Calculated properties

## GaAgSTe (No. 46), external pressure of 4.5 GPa
PET-OMat-S (machine-learned potential) results
average volume per atom: 22.2 Å³/atom

## NiFe3 (No. 71), external pressure of 4 GPa
SOGGA results
average volume per atom: 10.8 Å³/atom

## Co4Fe5Si3 (No. 44)
HISS results
average volume per atom: 11.3 Å³/atom

## Pt2ZrVS8 (No. 156), external pressure of 0.5 GPa
r2SCAN+D3(BJ) results
average volume per atom: 19.0 Å³/atom

## S (No. 154), +0.5% uniaxial deformation along [0001]
PET-OMat-S+D3(BJ) (machine-learned potential) results
average volume per atom: 23.4 Å³/atom
experimental value: unstrained S (Fddd): volume = 25.76 Å³/atom (298 K, diffraction)

## Na2Ta2Se3S (P3m1)
SevenNet-l3i5 (machine-learned potential) results
average volume per atom: 20.2 Å³/atom

## Sn4Au3CuLa2 (No. 115), (110) biaxial strain, ε = -1.6%
r²SCAN results
average volume per atom: 23.5 Å³/atom

## InAgTi6 (No. 200), external pressure of 1.5 GPa
AM05 results
average volume per atom: 16.6 Å³/atom

## Mg2PbO4 (C2/m)
TPSS results
average volume per atom: 12.4 Å³/atom

## ScYC3N6 (No. 8)
PET-OMAD-S (machine-learned potential) results
average volume per atom: 11.6 Å³/atom

## BiY2S (No. 227)
GGA-PBEsol results
average volume per atom: 25.0 Å³/atom

## CoRu9 (No. 187)
PET-OMat-S (machine-learned potential) results
average volume per atom: 13.5 Å³/atom

## Zn2SnCdTe4 (No. 42)
SevenNet-l3i5 (machine-learned potential) results
average volume per atom: 34.9 Å³/atom

## ZrTaCa2O6 (No. 146)
MACE-MPA-0 (machine-learned potential) results
average volume per atom: 13.2 Å³/atom

## SnS (No. 194)
mBEEF results
average volume per atom: 25.2 Å³/atom
experimental value: SnS (Pnma): volume = 24.54 Å³/atom (diffraction)

## Pt (No. 225), -1.2% uniaxial deformation along [001]
EAM (force field) results
average volume per atom: 15.1 Å³/atom
experimental value: unstrained Pt (Fm-3m): volume = 15.08 Å³/atom (diffraction)

## Ni2YB2 (No. 70)
GGA-PBEsol results
average volume per atom: 12.0 Å³/atom

## NiPd2CoSi4 (No. 6)
SevenNet-l3i5 (machine-learned potential) results
average volume per atom: 13.6 Å³/atom

## MgPSe3 (No. 148)
DFT-LDA results
average volume per atom: 22.5 Å³/atom
experimental value: volume = 23.91 Å³/atom (diffraction)

## Nb2CoAl4 (Cm)
HSE12s results
average volume per atom: 15.6 Å³/atom

## PbZnSSe (No. 160)
DFT-LDA results
average volume per atom: 21.1 Å³/atom

## La3YO6 (No. 148)
GGA-PBEsol results
average volume per atom: 17.3 Å³/atom

## AlPtCoRu (No. 216)
r²SCAN results
remark: doubtful
average volume per atom: 13.8 Å³/atom

## Ag2O (No. 227)
PET-OMAD-S (machine-learned potential) results
average volume per atom: 34.4 Å³/atom
experimental value: Ag2O (Pn-3m): volume = 17.50 Å³/atom (diffraction)